Formula; Space group; System; experiment; Theory; Remark; Result
InGaZnO₄ (11-20) surface; R3m; 5.0 Å thick film; -; PBEsol; -; "⟨dNN⟩ 1.936 Å; film thickness measured between the outermost atomic centers 3.551 Å; closest atom–atom distance 1.839 Å"
ThIrCd; P-62m; -; -; PBEsol; -; calculated band gap 0.00 eV
LiNbO3-type LiTaO₃ (11-20) surface; -; 7.8 Å thick film; bulk LiTaO3 (R3c): band gap 4.7 eV; r2SCAN+rVV10; -; calculated band gap 3.59 eV
Sn₃S₅Se; Cm; -; -; HSE06@PBE; -; calculated Eg (direct) 1.797 eV
FeCo₅ (11-20) surface; P-6m2; 7.4 Å thick film; -; PBEsol; doubtful; DOS spin polarization near EF -65.65 %
InGaAlP₃; P3m1; -; -; MACE-MPA-0 (machine-learned potential); -; "Hill-averaged shear modulus GH 38.11 GPa; Young's modulus (Voigt–Reuss–Hill average) 98.78 GPa; C11 136.8 GPa; C12 52.79 GPa; C13 47.21 GPa; C33 158.7 GPa"
NbMo2WTe8; Pm; -; -; PBE+D3(BJ); -; formation energy per atom -0.26 eV per atom
Pb₄TeSSe₂ (100) surface; I4/mmm; 15.4 Å thick film; -; r2SCAN+rVV10; -; valence band maximum below the vacuum level 4.34 eV
Pb₂SnSe₃ (11-20) surface; P-3m1; 4.3 Å thick film; -; MACE-MPA-0 (machine-learned potential); -; surface energy σ 0.15 J/m²
Ge₂Sb₂Te₅ (010) surface; Cm; 6.0 Å thick film; bulk Ge2Sb2Te5 (alloy, P-3m1): optical gap 0.5 eV (optical absorption edge); HSE06; -; calculated Eg (direct) 0.703 eV
Ge3Si3N8; Cc; neutral Si vacancy (site 1 of 3), 28-atom cell; -; PBE; -; "mean outward displacement of first-shell atoms from the defect site 0.156 Å; maximum change in position of a host atom 0.344 Å"
NaAg₂; Fd-3m; neutral sodium monovacancy (V_Na), supercell size: 24 atoms, chemical potential limit: Na-rich; -; LDA; doubtful: it includes the strain energy of another functional's geometry; energy of formation 1.64 eV
IrNiGe₂ (100) surface; Pmn2₁; 7.3 Å thick film; -; r2SCAN; doubtful: it includes the strain energy of another functional's geometry; surface energy σ 1.76 J/m²
WSnO₄ (100) surface; Cmmm; 3.4 Å thick film; -; PBEsol; -; surface energy σ 1.70 J/m²
ordered Sn₀.₂₅Si₀.₂₅Ge₀.₅ (110) surface; I-42d; H-terminated 8.3 Å slab; -; PBE; -; surface energy referenced to the bulk and molecular H₂ 0.338 J/m²
Mo6PtAl; Pm-3; Cu substituting for Pt, 1 in 4; -; r2SCAN; -; substitution energy E_sub 1.38 eV
M'-YTaO₄; P2/c; neutral oxygen monovacancy (V_O) (4-fold site), 24-atom supercell, referenced to the pure elements; -; PBEsol; doubtful: it includes the strain energy of another functional's geometry; energy of formation 6.20 eV
Mg2AlIn; P2/m; -; -; PET-MAD-S 1.6 (machine-learned potential); -; bulk modulus 51 GPa
TaMnGe₄ (100) surface; C2/m; 16.3 Å thick film; -; LDA; -; "⟨dNN⟩ 2.552 Å; film thickness measured between the outermost atomic centers 15.10 Å; closest atom–atom distance 2.438 Å"
ordered Si₂.₅Ge₁.₅C; C2; substitutional bismuth impurity at the germanium site (Bi_Ge) (site 1 of 2), 1/9 substitution; -; PET-MAD-S 1.6+D3(BJ) (machine-learned potential); -; substitution energy E_sub 1.78 eV
LiPd₂Sn; -; film with its surfaces parallel to the (110) planes, about 9 Å thick, with zinc in place of the outermost tin; -; AM05; -; calculated band gap 0.00 eV
NbTi₃O₈; Cmmm; neutral oxygen monovacancy (V_O) (site 3 of 3), 24-atom supercell, referenced to the pure elements; -; SevenNet-l3i5 (machine-learned potential); -; energy of formation 4.99 eV
gamma-Si₃N₄; -; substitutional carbon impurity at the nitrogen site (C_N), 3.12% C-doped; undoped Si3N4 (cubic spinel, Fd-3m): band gap 4.8 eV (powder, soft X-ray absorption and emission spectroscopy); PBEsol; -; "calculated maximum bandgap in the neighbourhood of the Fermi energy 2.481 eV; calculated energy of the lowest unoccupied state relative to the highest occupied state 0.000 eV"
Li2TaNbO6; R3; W substituting for Ta, 1 in 4; -; LDA; -; "lattice parameter along the a axis 5.081 Å; lattice parameter c 13.66 Å; avg. dopant–NN distance (6 neighbors) 1.932 Å; volumetric strain based on volume per atom -0.076 %"
ordered InSe₀.₅S₀.₅; P3m1; atomically thin sheet, 1-layer; -; LDA; -; calculated band gap 1.53 eV
AgInTe₂ (11-20) surface; R3m; 7.0 Å thick film; -; PBE; -; surface energy σ 0.20 J/m²
NbIr₃; -; film with its surfaces parallel to the (111) planes, about 9 Å thick, with rhodium in place of the outermost iridium; -; PBEsol; -; work function 5.01 eV
ordered Sn₀.₅Ge₀.₅; C2/m; substitutional silicon impurity at the germanium site (Si_Ge), doped with 5.56% silicon and biaxially strained by +4.5% in the (010) plane; -; PBEsol; -; electronic density of states near the Fermi level (within about 0.4 eV) 0.462 states/eV per atom
CoNi3Si8; Pm-3m; -; -; PBEsol; -; electronic density of states near the Fermi level (within about 0.4 eV) 0.196 states/eV per atom
AlCu; -; film with its surfaces parallel to the (100) planes, about 11 Å thick, with tin in place of the outermost aluminum; -; PBEsol; -; electronic density of states near the Fermi level (within about 0.2 eV) 0.287 states/eV per atom
L12 TiCo3; Pm-3m; -; a = 3.571 Å (diffraction); PBEsol; -; lattice parameter along the a axis 3.542 Å
MoGeSi; I4mm; (110) surface, 6.9 Å film; -; optB88-vdW; -; work function 4.47 eV